Simulation summary

## Lu2Sc3Ga2N7 in I4mm
r²SCAN results
volume: 11.6 Å³/atom

## NiAuAgIn2 in P3m1, uniaxial strain ε = -1% along [11-20]
PET-OMat-S (machine-learned potential) results
volume: 19.6 Å³/atom

## carbon dioxide in C2/c, at 1.5 GPa
HSE06+D3(BJ) results
volume: 14.1 Å³/atom
lab value: CO2 (Pa-3) at ambient pressure: volume 14.82 Å³/atom (150 K, diffraction)

## Zn2In2GaGe in P1
GGA-PBEsol results
volume: 19.5 Å³/atom

## ZrPtAu7 in Imm2
r²SCAN results
volume: 17.7 Å³/atom

## ScPtPd2 in P4/mmm
SevenNet-0 (machine-learned potential) results
volume: 16.1 Å³/atom

## Ti4N3O in Cmmm
GFN1-xTB (tight binding) results
volume: 9.3 Å³/atom

## Ti2Ag5 in R-3m, at 3 GPa
r²SCAN results
volume: 16.9 Å³/atom

## CsAuHgTe2 in Cmme
r²SCAN results
volume: 38.0 Å³/atom

## Pd7Ni2Sn2Sb in P-3m1, at 8 GPa
PET-MAD-S 1.6 (machine-learned potential) results
volume: 14.8 Å³/atom

## ordered Hf1.5Zr0.5C in Pm, uniaxial strain ε = +1% along [010]
GGA-PBEsol results
volume: 16.2 Å³/atom

## La2NiZnO6 in R-3
GGA-PBEsol results
volume: 11.4 Å³/atom

## Ni3AgCuGa3 in Pmm2
PET-MAD-S 1.6 (machine-learned potential) results
volume: 13.0 Å³/atom

## Hf3Zr3VBi2 in P-62m
SOGGA results
volume: 21.5 Å³/atom

## TaPd8 in I4/mmm
HSE results
volume: 15.0 Å³/atom

## B2 PdAl in Pm-3m, +0.5% uniaxial strain along [111]
rev-vdW-DF2 results
volume: 14.4 Å³/atom

## Ba2SrCu3In9 in Fmm2
PET-MAD-S 1.6 (machine-learned potential) results
volume: 25.8 Å³/atom

## In4Ga3P5Sb2 in R3m
GGA-PBEsol results
volume: 20.6 Å³/atom

## Nb3MoRu2 in P4/mmm, ε_biax = -2% in the (001) plane
GGA-PBEsol results
volume: 15.4 Å³/atom

## WAlO4 in Immm
GGA-PBEsol results
volume: 10.2 Å³/atom
lab value: WAlO4 (C2/m): volume 9.78 Å³/atom (diffraction)

## CoAu3In4 in P-3m1
HSE12s+SOC results
remark: doubtful: the run may have ended in a false, metastable or unconverged electronic or spin state
volume: 21.5 Å³/atom

## AuAgCl6 in P312
DFT-LDA results
volume: 21.5 Å³/atom

## Hg3Zn3Se4Te2 in Cm, ε_biax = -0.8% in the (100) plane
r²SCAN results
volume: 27.8 Å³/atom

## Mn6NiBi2 in P-62m, ε_biax = -3% in the (10-10) plane
GGA-PBEsol results
volume: 15.8 Å³/atom